Simulation summary

When PtSb (P63/mmc) is measured, the volume is 20.20 Å³/atom (diffraction). At the GGA-PBEsol level, NiAs-type PtSb (P63/mmc) (P63/mmc symmetry prior to optimization) shows a volume of 20.6 Å³/atom.

At the GGA-PBE level, H2PbRu2As2O10 (C2/m) (remark: not the ground state) shows a volume of 12.3 Å³/atom.

At the PBE+D3(BJ) level, 2H-SnS2 (under uniaxial strain of -0.5% in the [1-100] direction) shows a volume of 22.5 Å³/atom.

According to PBE+D3(BJ), GaBNP (P3m1) has a volume of 13.9 Å³/atom.

At the SevenNet-l3i5 (machine-learned potential) level, the Co-Pt-Ni compound Co6PtNi (P-6m2) (under uniaxial strain of +0.8% in the [0001] direction) shows a volume of 11.6 Å³/atom.

At the MACE-MPA-0 (machine-learned potential) level, cobalt iron chromium sulfide (CoFeCr4S8) (F-43m) (remark: not the ground state) shows a volume of 17.1 Å³/atom.

According to GGA-PBE, ordered Si0.5Ge2.5N4 (I-4) has a volume of 11.3 Å³/atom.

According to GFN1-xTB (tight binding), ordered InSb0.25P0.75 (P-43m) has a volume of 28.2 Å³/atom.